{"compound": "TaWS₂Se₂", "space_group": "P3m1, no. 156", "system": "under biaxial strain of -4.5% in the (0001) plane", "method": "PBE+D3(BJ)", "out-of-plane strain ε⊥ for the (0001) orientation [%]": 1.406}
{"compound": "ZrV₃Si₄", "space_group": "Pm, no. 6", "method": "PET-MAD-S 1.6 (machine-learned potential)", "mean atomic volume [Å3/atom]": 14.1}
{"compound": "ZrMoN₂", "space_group": "P6̄m2, no. 187", "method": "PBEsol", "E_f [eV per atom]": -1.07}
{"compound": "SiGe", "space_group": "P3m1, no. 156", "system": "under biaxial strain of +1.2% in the (0001) plane", "method": "B3PW91", "theoretical smallest valence-to-conduction band gap at the same k-point [eV]": 1.649}
{"compound": "PbCu₂S₂", "space_group": "I4/mmm, no. 139", "method": "PBEsol", "elastic stiffness c44 [GPa]": 22.21, "Poisson's ratio (Voigt–Reuss–Hill average)": 0.356, "speed of sound (longitudinal, polycrystalline) [km s⁻¹]": 3.946, "speed of sound (shear waves, polycrystal) [km s⁻¹]": 1.868, "Debye characteristic temperature from elastic data [K]": 242.1}
{"compound": "manganese monoxide", "space_group": "R3̄m, no. 166", "system": "under biaxial strain of -3% in the (0001) plane", "method": "PBEsol+U", "magnetic moment per atom [Bohr magnetons per atom]": 0.00}
{"compound": "ScCuMn2S4", "space_group": "P4/mmm", "system": "at 8 GPa", "method": "PBE", "volume strain εV [%]": -8.119}
{"compound": "CsGeI₂Br", "space_group": "Pmmm, no. 47", "system": "at 2 gigapascals", "method": "PBE", "largest I–ligand distance in the first coordination shell [Å]": 2.998, "volume strain εV [%]": -9.136}
{"compound": "HfTaNi₂", "space_group": "P4/mmm, no. 123", "method": "PBEsol", "E_f [eV per atom]": -0.26}
{"compound": "Ca₂Au₂Pb", "space_group": "P4/mbm, no. 127", "system": "uniaxial strain ε = -1% along [110]", "method": "PBEsol", "mean atomic volume [Å3/atom]": 24.2, "experiment": "unstrained Ca2Au2Pb (P4/mbm): volume = 24.72 Å³/atom (293 K, diffraction)"}
{"compound": "CoNi₃Si₈", "space_group": "C2/m, no. 12", "method": "PBE", "average DOS within approximately ±0.4 eV of the Fermi level [states/eV per atom]": 0.194}
{"compound": "Ba2CrOF6", "space_group": "Cc", "method": "PBE+U", "E_f [eV per atom]": -3.55}
{"compound": "TiZrPTe₂", "system": "2D sheet", "method": "PW91", "theoretical VBM–CBM gap [eV]": 0.00}
{"compound": "YHg", "space_group": "Fm-3m", "method": "PBEsol", "mean atomic volume [Å3/atom]": 27.7, "experiment": "YHg (Pm-3m): volume = 24.96 Å³/atom (diffraction)"}
{"compound": "WSTe", "space_group": "Pm, no. 6", "system": "under biaxial strain of +1% in the (001) plane", "method": "PBE0@PBE", "theoretical smallest valence-to-conduction band gap at the same k-point [eV]": 1.700}
{"compound": "BaSrHfTiO₆", "space_group": "P4/nmm, no. 129", "system": "-2.25% biaxial strain parallel to (001), zero out-of-plane strain", "method": "r²SCAN", "strain energy [meV atom⁻¹]": 19.71, "mean in-plane normal stress in the tension-positive convention [GPa]": -11.17}
{"compound": "cubic rhenium(VI) oxide", "method": "PBEsol", "average DOS within approximately ±0.2 eV of the Fermi level [states/eV per atom]": 0.222, "Fermi velocity averaged over the Fermi surface [10⁵ m/s]": 8.624, "Hill shear modulus [GPa]": 129.7, "Young's modulus (Voigt–Reuss–Hill average) [GPa]": 333.4, "elastic stiffness c11 [GPa]": 658.2, "elastic stiffness c12 [GPa]": 58.91, "experiment": "shear modulus = 110.4 GPa (cubic, 300 K, Hill average from single-crystal elastic constants, ultrasonic pulse), C11 = 570 GPa (ReO3 type, single crystal, 303 K, free vibration resonance), C12 = 7 GPa (ReO3 type, single crystal, 303 K, free vibration resonance)"}
{"compound": "Al4TeSeS2", "space_group": "P3m1", "method": "MACE-MPA-0+D3(BJ) (machine-learned potential)", "mean atomic volume [Å3/atom]": 23.9}
{"compound": "As₂Te₂ClI", "space_group": "P3m1, no. 156", "method": "HSE06", "theoretical VBM–CBM gap [eV]": 1.13}
{"compound": "Ru₃Sb₄", "space_group": "C2/m, no. 12", "system": "uniaxial strain ε = +1.5% along [010]", "method": "PET-OMAD-S (machine-learned potential)", "mean atomic volume [Å3/atom]": 19.5}
{"compound": "PtCuAl4", "space_group": "P4/mmm", "method": "PBEsol", "theoretical VBM–CBM gap [eV]": 0.00}
{"compound": "CdSn₃O₄", "space_group": "P4mm, no. 99", "method": "optB88-vdW", "electron band mass [m_e]": 1.18}
{"compound": "AgCuCr₂O₄", "space_group": "C2/m, no. 12", "method": "PBE+rVV10L+U", "magnetic moment per atom [Bohr magnetons per atom]": 0.75}
{"compound": "GeSi₃", "space_group": "P3m1, no. 156", "system": "at 2 gigapascals", "method": "SevenNet-l3i5 (machine-learned potential)", "mean atomic volume [Å3/atom]": 20.7}
{"compound": "GaAlAs₂", "space_group": "Pmc2₁, no. 26", "method": "PBEsol", "electron band mass [m_e]": 0.09}
{"compound": "VSn₂NbSe₈", "space_group": "P2/m, no. 10", "system": "in the unit cell of VSn₂NbS₈", "method": "PBE+D3(BJ)", "mean distance to the closest neighbouring atom [Å]": 2.579, "average of the 3 shortest interatomic distances from the Se site [Å]": 2.591}
{"compound": "KLiBi₂O₆", "space_group": "R32, no. 155", "method": "SevenNet-0+D3(BJ) (machine-learned potential)", "E_f [eV per atom]": -1.20}
{"compound": "FeTaN₂", "space_group": "P6̄m2, no. 187", "method": "PET-OMat-S (machine-learned potential)", "E_f [eV per atom]": -0.49}
{"compound": "Pb2SeS", "space_group": "P4/mmm", "method": "PBE", "mean atomic volume [Å3/atom]": 28.5}
{"compound": "B2 CoFe", "space_group": "Pm3̄m, no. 221", "system": "-3.6% biaxial strain parallel to (001), zero out-of-plane strain", "method": "r²SCAN", "average DOS within approximately ±0.2 eV of the Fermi level [states/eV per atom]": 0.419, "Fermi velocity averaged over the Fermi surface [10⁵ m/s]": 5.873, "near-EF spin polarization [%]": -40.98, "highest spin magnetic moment among all atomic sites [μ_B]": 2.932, "experiment": "unstrained CoFe (ordered CsCl type, Pm-3m): ordered moment = 3.05 μB (for Fe, approximate)"}
{"compound": "NiCu4Al2", "space_group": "R3m", "system": "+2.25% biaxial strain in the (0001) plane, other dimensions held", "method": "PBE", "theoretical VBM–CBM gap [eV]": 0.00}
{"compound": "vanadium monocarbide", "space_group": "P6₃/mmc, no. 194", "system": "hexagonal wurtzite as starting point", "method": "PET-MAD-S 1.6 (machine-learned potential)", "E_f [eV per atom]": -0.53, "experiment": "VC (Fm-3m): formation enthalpy = -100.9 kJ/mol, or -0.5229 eV/atom (298 K)"}